[GGA-PBEsol] double perovskite Ba2MgWO6 (space group Fm-3m), at 2.5 GPa (remark: without LO-TO splitting): highest zone-center phonon frequency = 820 cm⁻¹ [lab value: Ba2MgWO6 (Fm-3m) at ambient pressure: highest zone-centre phonon = 812 cm⁻¹ (powder, Raman)]
[PET-OMAD-S (machine-learned potential)] V2TlS2 (space group I4/mmm) (remark: without LO-TO splitting): highest zone-center phonon frequency = 426 cm⁻¹
[SevenNet-l3i5+D3(BJ) (machine-learned potential)] HfSiC2 (space group P3m1) (remark: without LO-TO splitting): highest zone-center phonon frequency = 859 cm⁻¹
[GGA-PBEsol] BeZnSe2 (space group R3m), +1% (0001) biaxial strain (remark: without LO-TO splitting): highest zone-center phonon frequency = 512 cm⁻¹
[DFT-LDA] antifluorite dilithium oxide (remark: without LO-TO splitting): highest zone-center phonon frequency = 562 cm⁻¹ [lab value: highest zone-centre phonon = 520 cm⁻¹ (antifluorite, powder, Raman spectroscopy)]
[GGA-PBEsol] TiWRuAg (space group P4mm) (remark: without LO-TO splitting): highest zone-center phonon frequency = 260 cm⁻¹
[r2SCAN meta-GGA] hcp elemental cadmium, at 1 gigapascals (remark: without LO-TO splitting): highest zone-center phonon frequency = 97 cm⁻¹
[GGA-PBEsol] cubic potassium metatantalate, at 10 gigapascals (remark: without LO-TO splitting): highest zone-center phonon frequency = 599 cm⁻¹ [lab value: KTaO3 (cubic perovskite, Pm-3m) at ambient pressure: highest zone-centre phonon = 838 cm⁻¹ (295 K, infrared reflectance)]
[GGA-PBE] D022 titanium trialuminide (remark: without LO-TO splitting): highest zone-center phonon frequency = 344 cm⁻¹
[PET-OMat-S (machine-learned potential)] Ti (space group P6/mmm), at 8 GPa (remark: without LO-TO splitting): highest zone-center phonon frequency = 231 cm⁻¹
[GGA-PBE] NiAl2 (space group P-3m1) (remark: without LO-TO splitting): highest zone-center phonon frequency = 350 cm⁻¹
[GGA-PBEsol] Ag3In (space group Pmm2) (remark: without LO-TO splitting): highest zone-center phonon frequency = 168 cm⁻¹